DFT results

In3AlNSb3 in Pmm2, no. 25, ε_biax = +0.5% in the (001) plane | DFT (PBE) | calculated electronic band gap: 0.00 eV
Mo4Se7Te in Cm, no. 8 | optB88-vdW | calculated electronic band gap: 0.00 eV
AlNbO4 in P-4m2, no. 115, external pressure of 6 GPa | GW (G₀W₀@PBE) | calculated electronic band gap: 3.55 eV
AgInTe2 in R3m, no. 160, ε_biax = -2.4% in the (11-20) plane | DFT (r2SCAN) | calculated electronic band gap: 0.00 eV; vs expt.: unstrained AgInTe2 (I-42d): band gap 0.96 eV
BaSrHfZrO6 in P42/mmc | hybrid DFT (HSE06) | calculated electronic band gap: 4.97 eV
Li2TiMoO6 in R3, no. 146, fixed Li2HfMoO6 cell | DFT (PBE) | calculated electronic band gap: 2.65 eV
LaY3O6 in R32, R3 order with 38% unlike pairs | DFT (PBEsol) | calculated electronic band gap: 4.16 eV
AlB5P6 in P-62m, at 6 GPa | PBE+D4 | calculated electronic band gap: 0.00 eV
Mg4SnSiO8 in F-43m, no. 216 | HSE06@PBE | calculated electronic band gap: 5.04 eV
GaP in R-3m, no. 166 | GW (G₀W₀@PBE) | calculated electronic band gap: 1.29 eV; vs expt.: GaP (phase not stated): band gap 2.26 eV (indirect, p-type)
Cu2O in Pn-3m, +2% uniaxial strain along [110] | DFT (LDA) | calculated electronic band gap: 0.56 eV; vs expt.: unstrained Cu2O (Pn-3m): band gap 2.1 eV (298 K)
BiPSe4 in Cmcm, no. 63 | PBE0@PBE | calculated electronic band gap: 1.79 eV
AlSb in Immm, no. 71 | hybrid DFT (HSE06) | calculated electronic band gap: 0.00 eV; vs expt.: AlSb (F-43m): band gap 1.6 eV (300 K)
Cr2SbTe in P-6m2, -1.2% biaxial strain in the (0001) plane | DFT (LDA) | calculated electronic band gap: 0.00 eV
VMoN2 in P-6m2, no. 187 | LAK | calculated electronic band gap: 0.00 eV
In3AlAs4 in R3m, no. 160, ε_biax = +1.5% in the (0001) plane | DFT (PBEsol) (remark: doubtful: so small a gap may close between the k-points) | calculated electronic band gap: 0.03 eV